| Crystal | Space group | Case | Method | Remark | Result | expt. |
|---|---|---|---|---|---|---|
| L11 PtCu(10-10) | - | 6.3 Å thick film | vdW-DF-C09 | - | work function 5.28 eV | - |
| ordered Mg0.5Zn0.5Se(11-20) | #160 | 4.1 Å thick film | r²SCAN | - | computed smallest direct gap 3.301 eV | - |
| SbNbSe4 | #10 | - | rVV10 | - | computed band gap 0.00 eV | - |
| Mo | Im-3m | (111) surface, 4.5 Å film | GGA-PBEsol | - | work function 3.98 eV | work function = 4.55 eV (bcc, single crystal, (111) face) |
| A15 Nb3Ge | #223 | neutral V_{Nb}, 32-site supercell, μ_Ge at the Ge-rich limit | r²SCAN | doubtful: it includes the strain energy of another functional's geometry | formation energy 1.47 eV | - |
| GeBiSbTe4 | #160 | - | r2SCAN+rVV10 | - | lattice constant a 4.282 Å; lattice constant c 42.12 Å; density 6.806 g/cm³; mean distance to the nearest neighbour 2.992 Å; mean spacing of the layers 14.04 Å | - |
| ordered In0.5Al0.5N(1 1 0) | #122 | 8.3 Å thick film | PBE+rVV10L | - | computed smallest direct gap 0.966 eV | In0.5Al0.5N (alloy, wurtzite, P63mc): optical gap = 2.56 eV (film, sputtered on sapphire, degenerate n-type 10^20-10^21 cm-3, Burstein-Moss shifted) |
| HfSiZrTiO8 | #25 | - | GGA-PBE | - | density 3.668 g/cm³; mean distance to the nearest neighbour 1.847 Å; lattice constant a 3.857 Å; lattice constant b 6.079 Å; lattice constant c 9.147 Å; mean distance from Hf to its 5 nearest neighbours 2.012 Å | - |
| Ga2AlNAs2(1 0 0) | #119 | 3.7 Å thick film | PET-MAD-S 1.6 (machine-learned potential) | - | surface energy 0.51 J/m² | - |
| HfSnS4 | #164 | neutral V_{Hf}, 24 atoms per supercell, pure elements as reference | PET-OMat-S (machine-learned potential) | doubtful: it includes the strain energy of another functional's geometry | formation energy 8.99 eV | - |
| ordered Ga0.75Al0.25P0.5As0.5 | #160 | neutral P_{Ga} (next to 3 As and 1 P), 32 atoms per supercell, pure elements as reference | PET-MAD-S 1.6 (machine-learned potential) | - | formation energy 2.30 eV | - |
| MnP | - | (100) film, with a thickness of about 8 Å | GGA-PBE | - | magnetic moment 0.88 μB per atom | - |
| TiMoSi2 | #31 | Zr_{Ti}, doped with 12.5% zirconium | GGA-PBEsol | - | density of states within about 0.4 eV of the Fermi level 0.573 states/eV per atom | - |
| Ni2GaSb(1 0 0) | #31 | 3.7 Å thick film | GGA-PBE | - | work function 4.40 eV | - |
| ordered PbSe0.8Te0.2(1 1 0) | #12 | 8.2 Å thick film | GGA-PBE | - | computed band gap 0.98 eV | - |
| AlHfN2F(11-20) | #187 | 11.6 Å thick film | PBE0@PBE | - | electron affinity 2.70 eV | - |
| ordered In0.5Ga0.5Sb0.25As0.75 | #6 | - | GGA-PBE | - | volume 28.3 Å³ per atom | - |
| hexagonal Gd2O3 | P-3m1 | - | GGA-PBEsol | - | volume 13.9 Å³ per atom | Gd2O3 (Ia-3): volume = 15.70 Å³/atom (diffraction) |
| Bi2InSbTe6 | #8 | sheet, N = 2 layers | PBE+D3(BJ) | doubtful | electron affinity 4.64 eV | - |
| ordered In0.4Ga0.2Al0.4As | #8 | Pb_{In} (site 2 of 2), 1 out of 6 | GGA-PBE | doubtful | net spin moment of the cell 0.320 μB; largest spin moment on one atom 0.034 μB | - |
| TaNbN | #157 | neutral V_{N} (site 2 of 2), 27 atoms per supercell, pure elements as reference | r²SCAN | - | formation energy 3.81 eV | - |
| MnCo7 | R-3m | Al substituting for Co (site 1 of 4), 1 in 28 | r²SCAN | - | density of states within about 0.4 eV of the Fermi level 0.799 states/eV per atom; spin polarisation near the Fermi level -61.06 %; net spin moment of the cell 62.54 μB; largest spin moment on one atom 3.159 μB | - |
| BaSi2 | P6/mmm | (11-20) surface, 10.3 Å film | PW91 | - | work function 3.07 eV | - |
| K | - | (111) film, about 12 Å thick, with Cs for the outermost K | LDA | - | computed band gap 0.00 eV | - |
| ZB GaAs | - | neutral H_{i}, 32-site supercell, μ_Ga at the Ga-rich limit | MACE-MPA-0 (machine-learned potential) | - | formation energy 1.17 eV | - |
| MgBe2As2 | #164 | neutral V_{Be}, 45 atoms per supercell, pure elements as reference | LDA | - | formation energy 1.06 eV | - |
| MgZn2O3 | #156 | neutral V_{Zn} (site 4 of 4), cell size N_atoms = 36 | GGA-PBEsol | doubtful: the moment doesn't fit the electron count, so bands are partly filled on this k-mesh | net spin moment of the cell 1.714 μB; largest spin moment on one atom 0.281 μB | - |
| ordered AlP0.25As0.75 | #160 | Si_{Al} (site 1 of 4), biaxially strained by +3% in the (0001) plane ({111} in cubic notation), substituted fraction 1/16 | GGA-PBEsol | doubtful: the moment doesn't fit the electron count, so bands are partly filled on this k-mesh | net spin moment of the cell 0.629 μB; largest spin moment on one atom 0.058 μB | - |
| rocksalt KI | - | neutral I_{i}, cell size N_atoms = 32 | GGA-PBEsol | - | net spin moment of the cell 1 μB; largest spin moment on one atom 0.299 μB | - |
| ordered Sn0.2Si0.8C | #8 | B_{C} (site 3 of 5), 1 out of 15 | GGA-PBEsol | - | lattice constant a 10.61 Å; lattice constant b 3.142 Å; lattice constant c 7.853 Å; mean distance from the doped site to its 2 nearest neighbours 1.924 Å; change in volume per atom 1.043 % | - |
| Ni2Ge(10-10) | #194 | 14.0 Å thick film | PET-OMat-S (machine-learned potential) | - | surface energy 1.60 J/m² | - |
| GaAl7As8 | P-4m2 | - | r²SCAN | - | lattice constant a 8.028 Å; lattice constant c 5.677 Å | - |